First-principles data

(11-20) Sr2NF surface in R-3m, 7.6 Å thin film by HSE06 => CBM depth below vacuum 1.59 eV
ordered W0.5Mo0.5S2 in Cm, nanosheet, number of layers: 2 by PBE0@PBE (remark: doubtful) => CBM depth below vacuum 3.47 eV
galena (PbS), (110) slab, 12.5 Å thin film by PBE => CBM depth below vacuum 3.38 eV; vs observed: PbS (Fm-3m): electron affinity 4.6 eV (300 K)
(001) TiGe2O6 surface in C2, 5.9 Å thin film by r2SCAN+rVV10 => CBM depth below vacuum 4.92 eV
(10-10) Cd6Te5Se surface in P31m, 20.8 Å thin film by PBE => CBM depth below vacuum 4.35 eV
PbBr2 in Pnma, nanosheet, 1-layer-thick film by rev-vdW-DF2 => CBM depth below vacuum 4.40 eV
(010) Zn3S2Se surface in Imm2, 11.6 Å thin film by optB88-vdW => CBM depth below vacuum 4.04 eV
(11-20) AlInO3 surface in R3c, 5.2 Å thin film by LDA => CBM depth below vacuum 5.24 eV
(001) scheelite-type LuVO4 surface in I41/a, 11.0 Å thin film by SCAN => CBM depth below vacuum 4.91 eV
(11-20) In2GaSbAs2 surface in P3m1, 8.8 Å thin film by PBE => CBM depth below vacuum 4.00 eV
(010) Cd3S2Se surface in Imm2, 12.6 Å thin film by PBEsol => CBM depth below vacuum 4.56 eV
ordered MoS0.5Se1.5 in P2/m, nanosheet, number of layers: 2 by HSE06@PBE => CBM depth below vacuum 3.87 eV
(11-20) α-LiGaO2 surface, 7.3 Å thin film by HSE06@PBE => CBM depth below vacuum 3.01 eV
In4Te2SeS in Pm, nanosheet, number of layers: 2 by LDA => CBM depth below vacuum 4.74 eV
(10-10) wurtzite BP surface, 16.5 Å thin film by PBEsol => CBM depth below vacuum 4.54 eV
BiSbSTe2, sheet by PBEsol => CBM depth below vacuum 4.43 eV
WSeS in C2/m, nanosheet, 1-layer-thick film by r2SCAN+rVV10 => CBM depth below vacuum 3.77 eV
InSe in R3m, sheet, 1 layer by PBE+D3(BJ) => CBM depth below vacuum 4.33 eV; vs observed: InSe (layered, R3m): electron affinity 4.45 eV (few layers)
MoSSe in P63mc, nanosheet, 1-layer-thick film by LDA (remark: doubtful) => CBM depth below vacuum 3.84 eV
ordered Hf0.75Zr0.25S2 in P-3m1, nanosheet, 1-layer-thick film by PBE+D3(BJ) => CBM depth below vacuum 5.20 eV
In3Se2S, sheet by r2SCAN (remark: doubtful) => CBM depth below vacuum 4.27 eV
LiOH in P4/nmm, nanosheet, number of layers: 3 by r2SCAN+D3(BJ) => CBM depth below vacuum 0.61 eV
(100) ScTaO4 surface in Cmmm, 13.3 Å thin film by r2SCAN => CBM depth below vacuum 5.69 eV
BiSbSeTe2, neutral Te monovacancy (next to 2 Bi and 1 Sb) in a sheet, 20-atom simulation cell by r2SCAN (remark: doubtful) => CBM depth below vacuum 4.25 eV
(101) NiO surface in P42/mmc, 12.1 Å thin film by PBEsol+U => CBM depth below vacuum 4.83 eV; vs observed: NiO (Fm-3m): electron affinity 1.8 eV
(100) RbAuI3 surface in C2/m, 11.7 Å thin film by optB88-vdW => CBM depth below vacuum 4.66 eV
Sn2PtS3Se3 in Cm, nanosheet, 1-layer-thick film by r2SCAN (remark: doubtful) => CBM depth below vacuum 4.65 eV
Sc2Te3 in R-3m, sheet, 3 layers by LDA => CBM depth below vacuum 5.16 eV
(001) rock-salt NaBr surface in Fm-3m, 12.1 Å thin film by PBE => CBM depth below vacuum 2.24 eV; vs observed: NaBr (Fm-3m): electron affinity 0.4 eV (experimental parameter quoted from the review by Poole et al.)
YAl2N3 in Cmc21, (110) surface, 10.0 Å film by HSE06 => CBM depth below vacuum 1.52 eV
Mo2S3Se in Cm, sheet, 1 layer by PBE+D3(BJ) (remark: doubtful) => CBM depth below vacuum 4.27 eV
Hg3S2Se in I-4m2, (100) surface, 6.3 Å film by PBE => CBM depth below vacuum 4.55 eV